| compound | symmetry | case | experiment | functional | remark | result |
|---|---|---|---|---|---|---|
| Cd5 Se1 Te4 | I-4 | +4.5% [110] uniaxial strain | - | LDA | - | electron effective mass m* 0.04 m₀ |
| Ho3Fe6Zn2 | Im-3m | - | - | PBE | - | cell volume per atom 16.3 Å^3/atom |
| Au1 Zn2 | I4/mmm | +1.5% [110] uniaxial strain | - | revPBE | - | mean density of states in a window of roughly ±0.2 eV centred on EF 0.264 states/eV per atom; mean Fermi velocity ⟨vF⟩ 11.96 10⁵ m/s |
| B3 N2 P1 | Imm2 | -1.6% [100] uniaxial strain | - | r2SCAN | doubtful | mh* (harmonic average over directions) 0.338 m₀ |
| Br2 Cl1 Cs1 Pb1 | P4/mmm | +1% (110) biaxial strain | - | PET-MAD-S 1.6 (machine-learned potential) | - | cell volume per atom 40.5 Å^3/atom |
| 2H-tungsten ditelluride | P63/mmc | - | - | optB88-vdW | - | elastic stiffness constant C33 75.83 GPa; elastic stiffness constant C44 24.97 GPa; polycrystalline Poisson's ratio ν (Hill average) 0.233 |
| CrO3 (chromium trioxide) | Ama2 | -2.4% (001) biaxial strain | unstrained CrO3 (Ama2): optical gap 2.0 eV | r2SCAN+rVV10 | - | calculated band gap 2.19 eV |
| Co1 Mn2 Ni1 P2 | R3m | under 6 GPa | - | PBEsol | - | cell volume per atom 12.2 Å^3/atom |
| GaN (gallium nitride) | R-3m | - | GaN (P63mc): volume 11.52 Å³/atom (diffraction) | LAK | - | cell volume per atom 12.5 Å^3/atom |
| 2H-silicon carbide | P63mc | -0.75% (0001) biaxial strain | unstrained SiC (2H, P63mc): band gap 3.2 eV | PBE0 | - | calculated band gap 3.83 eV |
| β-Fe2PO5 | - | -2% (001) biaxial strain | unstrained Fe2PO5 (Pnma): ordered moment 4.22 μB (for Fe, the larger of two iron sites, at 12.1 K) | PBEsol | - | mean density of states in a window of roughly ±0.4 eV centred on EF 0.263 states/eV per atom; largest atomic spin magnetic moment 3.682 μB; strain energy 8.812 meV/atom; average of the two in-plane principal stresses (tension taken as positive) -6.402 GPa |
| Cd1 Hg1 Sb1 | F-43m | in the AgCdSb lattice | - | LDA | - | lowest zone-center optical phonon frequency (negative if imaginary) 123.2 cm⁻¹ |
| Fe5 Y1 | P6/mmm | -1% (0001) biaxial strain | - | SevenNet-0 (machine-learned potential) | - | strain energy 1.486 meV/atom; average of the two in-plane principal stresses (tension taken as positive) -1.624 GPa |
| Ge1 Ni2 Pd2 Si3 | Pm | -0.5% (001) biaxial strain | - | PBEsol | - | calculated band gap 0.00 eV |
| SnS2 | - | sheet | - | rev-vdW-DF2 | - | mh* (harmonic average over directions) 0.466 m₀; average two-dimensional elastic modulus E2D 81.67 N/m |
| B2 Ga3 P5 | R3m | - | - | PET-OMAD-S (machine-learned potential) | - | lowest zone-center optical phonon frequency (negative if imaginary) 63.04 cm⁻¹ |
| Hg1 P4 | P41212 | - | - | PET-OMat-S (machine-learned potential) | - | cell volume per atom 21.6 Å^3/atom |
| SnCdO2 | P4mm | - | - | mBJ | - | mh* (harmonic average over directions) 0.826 m₀ |
| hexagonal La2O3 | P-3m1 | -2% biaxial strain in the (0001) plane | unstrained La2O3 (P-3m1): highest zone-centre phonon 408 cm⁻¹ (single crystal, Raman spectroscopy) | PBEsol | without LO-TO splitting | ω_max(Γ) 443 cm⁻¹ |
| Mo1 N3 Ti1 V1 | Imm2 | - | - | r2SCAN | - | cell volume per atom 9.5 Å^3/atom |
| As1 Fe2 I1 | - | two-dimensional crystal, uniaxial ΔL/L0 = +0.5% along the in-plane direction orthogonal to a shortest lattice vector | - | PBE | - | mean nearest-neighbour distance 2.513 Å; distance between the outermost atomic planes 3.671 Å; distance from iodine to the closest atom in its first coordination shell 2.755 Å; maximum first-shell bond length around iodine 2.755 Å; transverse in-plane strain ε_trans -0.260 % |
| L10 NiFe | - | - | - | EAM (force field) | without LO-TO splitting | ω_max(Γ) 297 cm⁻¹ |
| As1 Fe1 Mn1 | P-62m | +3% (10-10) biaxial strain | unstrained As1 Fe1 Mn1 (P4/nmm): ordered moment 3.6 μB (for Mn, neutron diffraction) | PBE | - | mean density of states in a window of roughly ±0.2 eV centred on EF 0.508 states/eV per atom; spin polarisation near the Fermi level -19.35 %; largest atomic spin magnetic moment 3.081 μB; strain energy 17.10 meV/atom; average of the two in-plane principal stresses (tension taken as positive) 6.531 GPa |
| Br1 Cl1 H2 Sr2 | P4mm | - | - | PBEsol | - | calculated band gap 3.67 eV |
| S3 Te1 Zn4 | Cm | -3% (001) biaxial strain, out-of-plane dimension fixed | - | PBEsol | - | calculated band gap 0.87 eV |
| pyrite-type PdS2 | Pa-3 | - | PdS2 (Pbca): volume 18.99 Å³/atom (diffraction) | PBE | - | cell volume per atom 17.6 Å^3/atom |
| beta-cristobalite silica | Fd-3m | uniaxial strain ∥ [001]: +3.6%, transverse dimensions constant | - | r2SCAN | - | strain energy 12.64 meV/atom; σ_uniaxial (tensile > 0) 6.976 GPa |
| HfO2 | P42/nmc | +2% uniaxial strain along [001], other dimensions held | - | PBE | - | strain energy 3.683 meV/atom; σ_uniaxial (tensile > 0) 5.075 GPa |
| Ag1 Cu5 Pt2 | Cmmm | -1.5% (010) biaxial strain | - | PBE | - | cell volume per atom 13.6 Å^3/atom |
| Ag2 Al1 Cu1 | P3m1 | in the Ag2CuSn lattice | - | SCAN | - | mean density of states in a window of roughly ±0.2 eV centred on EF 0.321 states/eV per atom; mean Fermi velocity ⟨vF⟩ 7.837 10⁵ m/s |
| Li4Co3OF8 | Cm | -2% biaxial strain in the (100) plane | - | SevenNet-0 (machine-learned potential) | - | strain energy 2.872 meV/atom; average of the two in-plane principal stresses (tension taken as positive) -2.354 GPa |
| Al1 As5 Ga6 P2 | R3m | +2% [0001] uniaxial strain | - | PBEsol | - | cell volume per atom 22.2 Å^3/atom |